Computed values

[r²SCAN+D4] delafossite CuFeO2 [R-3m] (remark: with HSE06's ε∞): frequency of the highest optical mode at Γ with LO–TO splitting = 713 cm-1
[revPBE+D3] CsCl-type LaAg [No. 221]: atomic volume = 26 Å³ per atom; vs expt.: volume 26.58 Å³/atom (diffraction)
[optB86b-vdW] hexagonal Pd2Ge [P-62m]: atomic volume = 15 Å³ per atom
[revPBE] half-Heusler ErPdBi: bulk elastic modulus = 76 GPa